Computed values

YInH6 (space group R-3m, No. 166) by GGA-PBEsol → average volume per atom 9.1 Å^3/atom
CdZn5S6 (space group R3m, No. 160) by GGA-PBEsol → average volume per atom 20.1 Å^3/atom
SrPtGe3 (space group I4mm, No. 107) by WC → average volume per atom 20.4 Å^3/atom
TaRhNi (space group P6_3/mmc, No. 194) by HSE → average volume per atom 13.7 Å^3/atom
Ga5N2As3 (space group I-4m2, No. 119) by GGA-PBEsol → average volume per atom 17.4 Å^3/atom
Ti3WC3N (space group R3m) by r²SCAN → average volume per atom 10.0 Å^3/atom
BaAuSn3 (space group I4mm, No. 107) by r²SCAN+rVV10 → average volume per atom 28.1 Å^3/atom [measured: volume = 27.75 Å³/atom (293 K, diffraction)]
Sr3AgPd2Zn3Ga3 (space group Cm) by r²SCAN → average volume per atom 23.1 Å^3/atom
AuIn2Cu2Sb (space group R-3m, No. 166) by GGA-PBEsol → average volume per atom 19.6 Å^3/atom
TiNb2Co6Ga3 (space group Immm, No. 71) by GGA-PBEsol → average volume per atom 12.5 Å^3/atom
Ca3Sn2O7 (space group Cmmm, No. 65) by r²SCAN → average volume per atom 13.6 Å^3/atom
ZrCoNiZn (space group F-43m, No. 216), uniaxial strain ∥ [111]: +0.5% by r²SCAN → average volume per atom 13.6 Å^3/atom